ordered MoSi0.5Ge1.5 (Pmc2_1), neutral Ge_i defect, 24-atom simulation cell
functional: optB86b-vdW
electronic density of states near the Fermi level (within about 0.4 eV): 0.332 states/eV per atom

InGaAl2N4 (P-42m), Pb substituting for In, 1 in 4
functional: GGA-PBE
substitution energy E_sub: 2.77 eV

rock-salt tantalum(IV) carbide (Fm-3m)
functional: PET-OMat-S (machine-learned potential)
cell volume per atom: 11.2 Å³ per atom
measured: volume = 11.04 Å³/atom (diffraction)

WMo2VSO7 (Cm)
functional: r²SCAN
remark: doubtful: it includes the strain energy of another functional's geometry
formation energy referenced to the Cm phases of WMo2VS8 and WMo2VO8: 34.18 meV/atom